hexagonal Ba4 Ga5 (P6₃/mmc, #194); r²SCAN; product of resistivity and electron mean free path along the least favourable axis 39.4 ×10⁻¹⁶ Ω m²
orthorhombic Mn1 Si2 Y1 (Cmcm, #63); r²SCAN; bulk modulus B 121 GPa
α-AgVO₃ (C2/c, #15); r²SCAN; atomic volume 14.4 Å3/atom [experimental value: volume 14.08 Å³/atom (diffraction)]
monoclinic Ca1 Hf4 O12 Sr3 (Pm, #6); r²SCAN; average Sr Bader charge 1.61 e; average Ca Bader charge 1.62 e; average Hf Bader charge 2.68 e; average O Bader charge -1.43 e
monoclinic Al4 In2 Y3 (C2/m, #12); r²SCAN; electric field gradient (EFG) Vzz at indium nuclei 6.66 ×10²¹ V/m²; asymmetry parameter η of the In EFG tensor 0.02; size of the In NMR quadrupolar coupling CQ 124 MHz; highest In NQR frequency 20.7 MHz
rhombohedral Cu1 S2 Y1 (R3̄m, #166); r2SCAN+rVV10; electron effective mass in the ab plane 0.62 m₀; c-axis electron effective mass 1.2 m₀
tetragonal Ag1 Ga3 La4 (P4/mmm, #123); r²SCAN; average La Bader charge 1.24 e; average Ag Bader charge -1.06 e; average Ga Bader charge -1.30 e
Zr2VNi4As4 (Pm); r²SCAN; D(EF) 0.35 per eV per atom